Calculations on TiVMn3 (space group P4/nmm) with DFT-PBE yield a calculated bandgap of 0.0 eV.
In experiments on Rb3AuGe4 (Pmmn), the volume is 32.68 Å³/atom (diffraction). With DFT-PBE, we obtain for Rb3AuGe4 (space group Pmmn) an atomic volume of 35 Å³ per atom.
With DFT-r2SCAN, we obtain for CuAuF6 (space group R-3) a density of 5.96 g/cm^3 and a cohesive energy of 2.94 eV/atom.
With DFT-HSE06, we obtain for potassium dithionate (K₂S₂O₆) (space group P321) a calculated Eg^dir of 7.02 eV.